Simulation summary

crystal & symmetry & case & observed & theory & remark & result \\
\hline
NiZnInAs & P3m1 & on the lattice of NiZnInSb & - & DFT-LDA & - & calculated band gap E$_{g}$ 0.00 eV \\
monoclinic Hf$_{4}$N$_{7}$NbZr$_{2}$ & C2/m & - & - & DFT (PBE) & - & a-axis length 14.02 Å; unit-cell edge length b 3.208 Å; unit-cell edge length c 7.843 Å; density ρ 11.03 g cm⁻³; average nearest-neighbor distance ⟨d$_{NN}$⟩ 2.233 Å; β (conventional cell) 111.8 deg \\
rhombohedral MgNbO$_{6}$Sc$_{2}$ & R32 & - & - & DFT (PBEsol) & - & atomic volume 11.7 Å³ per atom \\
Cu2ScAlO4 & P2/m & - & - & SevenNet-0 (machine-learned potential) & - & arithmetic mean of the Voigt and Reuss shear moduli 52.58 GPa; polycrystalline Young's modulus (Hill) 139.9 GPa \\
monoclinic C$_{2}$Se$_{2}$Zn & Pc & at 2 GPa & - & PET-MAD-S 1.6 (machine-learned potential) & - & atomic volume 15.2 Å³ per atom \\
monoclinic Ag$_{2}$CuSn & P2$_{1}$/m & -0.75% biaxial strain in the (010) plane & - & MACE-MPA-0 (machine-learned potential) & - & atomic volume 17.7 Å³ per atom \\
B2 ruthenium monosilicide & - & - & - & DFT (PBEsol) & - & bulk modulus K 279 GPa \\
orthorhombic CuGaSeTe & I2$_{1}$2$_{1}$2$_{1}$ & +2% biaxial strain in the (001) plane & - & revPBE & - & atomic volume 27.0 Å³ per atom \\
SrSn3O4 & - & sheet & - & HSE06@PBE & doubtful & E$_{vac}$ − E$_{CBM}$ 1.18 eV \\
GeHf5N8 & Pm & - & - & DFT-LDA & - & atomic volume 14.8 Å³ per atom \\
rhombohedral yttrium monoaluminate & R32 & - & YAlO3 (perovskite, Pnma): formation enthalpy -1813.4 kJ/mol, or -3.7589 eV/atom (298 K) & DFT-LDA & - & heat of formation -3.54 eV/atom \\
orthorhombic I$_{2}$N$_{2}$TiZr & Pmm2 & -2.4% uniaxial strain along [100], other dimensions held & - & PBE+D3(BJ) & - & calculated E$_{g}$ (direct) 0.322 eV \\
trigonal SSe$_{2}$TeZn$_{4}$ & P3m1 & - & - & r2SCAN meta-GGA & - & heat of formation -0.77 eV/atom \\
HfSn & R-3m & - & - & WC & - & calculated band gap E$_{g}$ 0.00 eV \\
Zr3CN2 & C2/m & +2% uniaxial strain along [100] & - & DFT (PBE) & - & atomic volume 12.6 Å³ per atom \\
gallium monosulfide & - & 2D sheet, on the lattice of GaSe & - & HSE06@PBE & - & E$_{vac}$ − E$_{CBM}$ 4.23 eV \\
rhombohedral C$_{2}$HfW & R$\bar{3}$m & - & - & DFT (PBEsol) & - & atomic volume 11.1 Å³ per atom \\
rhombohedral B$_{3}$N$_{5}$Sb$_{2}$ & R3m & +2% uniaxial strain along [0001] & - & DFT (PBEsol) & - & DOS within ~0.2 eV of E$_{F}$ 0.309 states/eV per atom; strain energy per atom 3.105 meV atom⁻¹; uniaxial tensile stress (negative in compression) 4.333 GPa \\
Hf2W5N7 & C2/m & on the lattice of Hf2Nb5N7 & - & DFT (PBE) & - & calculated band gap E$_{g}$ 0.00 eV \\
tetragonal AlCo$_{2}$Ga & P4/mmm & +3% uniaxial strain along [110] & - & PET-OMat-S (machine-learned potential) & - & wavenumber of the lowest-lying optical phonon at the Brillouin zone centre (negative if imaginary) 168.6 cm⁻¹ \\
W3MoS8 & P-6m2 & +1% uniaxial strain along [1-100] & - & PBE+D3(BJ) & without LO-TO splitting & maximum zone-center phonon frequency (no LO-TO splitting) 465 cm⁻¹ \\
trigonal S$_{4}$Se$_{4}$TaW$_{3}$ & P3m1 & +1.6% biaxial strain in the (0001) plane & - & GFN1-xTB (tight binding) & - & atomic volume 18.2 Å³ per atom \\
rhombohedral GeRu$_{4}$Si$_{3}$ & R3 & +4.5% uniaxial strain along [0001] & - & DFT (PBEsol) & - & mean ε$_{trans}$ -1.049 % \\
rhombohedral N$_{8}$Si$_{3}$Zr$_{3}$ & R3 & +1% uniaxial strain along [0001] & - & MACE-MPA-0+D3(BJ) (machine-learned potential) & - & atomic volume 11.6 Å³ per atom \\
cubic Sn$_{3}$Y & Fm$\bar{3}$m & at 2 GPa & - & DFT (PBEsol) & doubtful & avg. Fermi velocity v$_{F}$ 6.129 10⁵ m/s \\
hexagonal chromium(III) nitride & P$\bar{6}$m2 & +2.4% biaxial strain in the (11-20) plane & unstrained CrN (Fm-3m): volume 8.92 Å³/atom (diffraction) & PET-OMAD-S (machine-learned potential) & - & atomic volume 8.1 Å³ per atom \\
Al4MgZnO8 & F-43m & +2% biaxial strain in the (111) plane, other dimensions held & - & HSE06@PBE & - & calculated band gap E$_{g}$ 5.67 eV \\
rhombohedral Ba$_{3}$CrDyS$_{6}$ & R$\bar{3}$c & - & - & DFT (PBE) & - & heat of formation -2.13 eV/atom \\
monoclinic AlIn$_{3}$P$_{4}$ & Cm & -2.4% uniaxial strain along [001] & - & vdW-DF-cx & - & strain energy per atom 3.981 meV atom⁻¹; uniaxial tensile stress (negative in compression) -2.120 GPa \\
4H-stannic sulfide & - & +1.6% biaxial strain in the (0001) plane, other dimensions held & unstrained SnS2 (P-3m1): electronic permittivity 5.7 (along c, infrared reflectivity) & r2SCAN+D3(BJ) & - & orientationally averaged electronic relative permittivity ε$_{r}$,∞ 7.114 \\
hexagonal titanium & P6/mmm & - & shear modulus 60 GPa (polycrystal, resonant ultrasound), Young's modulus 152 GPa (polycrystal, resonant ultrasound); Ti (P63/mmc): Poisson's ratio 0.32 (298 K), longitudinal speed of sound 5.99 km/s (298 K) & DFT (PBE) & - & DOS within ~0.2 eV of E$_{F}$ 0.950 states/eV per atom; avg. Fermi velocity v$_{F}$ 2.336 10⁵ m/s; arithmetic mean of the Voigt and Reuss shear moduli 64.06 GPa; polycrystalline Young's modulus (Hill) 162.8 GPa; Hill-averaged Poisson ratio 0.271; longitudinal sound speed in the polycrystalline material 6.640 km/s \\
orthorhombic MgPbS$_{2}$ & Pmmn & - & - & DFT (PBEsol) & - & wavenumber of the lowest-lying optical phonon at the Brillouin zone centre (negative if imaginary) -75.44 cm⁻¹; orientationally averaged electronic relative permittivity ε$_{r}$,∞ 9.608; directionally averaged long-wavelength refractive index 3.100 \\